Simulation summary

[TM] IrW3O8 (Immm) (remark: doubtful: the cell and its end members may not have kept one structure): ΔE_mix vs. P42/mnm IrO2 and P42/mnm WO2 = 15.73 meV/atom
[r²SCAN] Co2C (dicobalt carbide) (Pnnm), -2.4% uniaxial strain parallel to [100]: lattice parameter along the a axis = 4.215 Å, lattice parameter b = 4.370 Å, c-axis length = 2.870 Å, D_calc = 8.159 g/cc, mean NN distance = 1.872 Å, smallest first-neighbour distance of carbon = 1.872 Å; vs expt.: Co2C (Pnnm): a = 4.465 Å (powder, on the paper's own axes); unstrained Co2C (Pnnm): density 7.651 g/cm³ (X-ray)
[PET-OMat-S (machine-learned potential)] Mg4PdCu (I422): bulk elastic modulus = 58 GPa
[HSE] AgIn2Au (I4mm) (remark: doubtful: it includes the strain energy of another functional's geometry): heat of formation = -0.09 eV per atom
[vdW-DF3-opt2] wurtzite InAs (P63mc): lowest zone-center optical phonon frequency (negative if imaginary) = 36.57 1/cm
[r²SCAN] PdTl2Br6 (Fm-3m): heat of formation = -0.79 eV per atom
[GGA-PBEsol] LuZrTaO6 (P4_2nm): theoretical bandgap energy = 3.39 eV
[GGA-PBEsol] Cs3RbBr3I (Amm2) (remark: doubtful): m_h* (harmonic average over directions) = 1.837 m_e